DFT results

ZnLi$_{2}$GeO$_{4}$ in Pmn2$_{1}$, orthorhombic
functional: the RPA on formation and cohesion (on PBEsol's orbitals)
RPA cohesive energy: 4.23 eV per atom
RPA formation energy: -2.07 eV per atom

β-Zr$_{2}$N$_{2}$S
functional: r2SCAN
D$_{calc}$: 5.52 g cm⁻³
formation energy with respect to competing phases: -181 meV atom⁻¹
cohesive energy: 6.77 eV per atom

Co$_{3}$Ba$_{3}$O$_{8}$ in P$\bar{3}$m1, trigonal
functional: r²SCAN+U
ΔH$_{f}$: -2.0 eV per atom

MnLaGeF in P4/nmm, tetragonal
functional: r²SCAN+rVV10
ΔH$_{f}$: -2.0 eV per atom

TaYKCsO$_{5}$ in P4/nmm, tetragonal
functional: r2SCAN
total magnetic moment per atom: 0.0 μB/atom

ordered Rb$_{0.25}$K$_{0.75}$Cl in Im$\bar{3}$m, cubic
functional: PBE0
volume per atom: 29 Å^3/atom

CoICl in Pna21
functional: a study of an altermagnet's splitting in HSE06 (with r²SCAN's k-mesh correction)
remark: from a coarse k-mesh
average altermagnetic spin splitting (HSE06): 0.031 eV

AuAgCs$_{2}$Cl$_{6}$ in P4/mbm, tetragonal
functional: r²SCAN+rVV10
total magnetic moment per atom: 0.0 μB/atom

CoLuGeH in P4/nmm, tetragonal
functional: r2SCAN
total magnetic moment per atom: 0.0 μB/atom

RbGdTeS in Pmmn
functional: HSE06
total magnetic moment per atom: 0.0 μB/atom

Ba$_{3}$Cs$_{2}$I$_{8}$ in R$\bar{3}$m, rhombohedral
functional: PBE
theoretical band gap: 3.7 eV

BiMgO2Cl in P21/m
functional: HSE06
theoretical band gap: 4.8 eV

TiFeSr$_{2}$O$_{6}$ in P4/mmm, tetragonal
functional: r²SCAN+U
maximum magnetic moment on an individual atom: 3.72 μ_B
magnetic polarization J: 0.40 T
energy of the lowest non-ferromagnetic order relative to the ferromagnetic state: 16 meV per magnetic atom

MnNiSe$_{2}$ in R3m, rhombohedral
functional: r²SCAN+rVV10
volume per atom: 22 Å^3/atom

B20 RhSi in P213
functional: r2SCAN
volume per atom: 13 Å^3/atom
expt.: RhSi (P21/c): volume 13.04 Å³/atom (diffraction)

Mn2CrF6 in P42/mnm
functional: r²SCAN+U
ΔH$_{f}$: -2.8 eV per atom

PdHgCs$_{2}$Cl$_{6}$ in I4/mmm, tetragonal
functional: r²SCAN+rVV10
volume per atom: 29 Å^3/atom
expt.: volume 30.03 Å³/atom (diffraction)

Au$_{2}$USi in Cmcm, orthorhombic
functional: r2SCAN
volume per atom: 21 Å^3/atom

Sc2Zr3Co13 in P3m1
functional: r2SCAN
volume per atom: 13 Å^3/atom

LaCo3 in R-3m, j: 0.78, double counting: fixed, kelvin: 600
functional: PBEsol+DMFT at 600 K with J = 0.78 eV and a fixed double counting
magnetic-ion contribution to the states at the poorer edge of the DMFT gap (0 if there is no gap or a wide band sets it): 0.0 %

NiRbF$_{3}$ in P6$_{3}$/mmc, hexagonal
functional: r²SCAN+U
remark: the magnetic order is undecided
maximum magnetic moment on an individual atom: 1.73 μ_B
magnetic polarization J: 0.30 T
energy of the lowest non-ferromagnetic order relative to the ferromagnetic state: -0.1 meV per magnetic atom
expt.: NiRbF3 (6H hexagonal perovskite, P63/mmc): saturation moment per atom 0.152 μB (4.2 K)

CsBaBi in P4/nmm
functional: r²SCAN+rVV10
rigidity modulus: 5 GPa
Young modulus: 13.3 GPa

Fe$_{3}$O$_{4}$ in I4$_{1}$/amd, tetragonal
functional: r²SCAN+U
theoretical smallest valence-to-conduction band separation at the same k-point: 1.47 eV

ThAu$_{2}$F$_{6}$ in Ibam, orthorhombic
functional: HSE06
theoretical band gap: 2.2 eV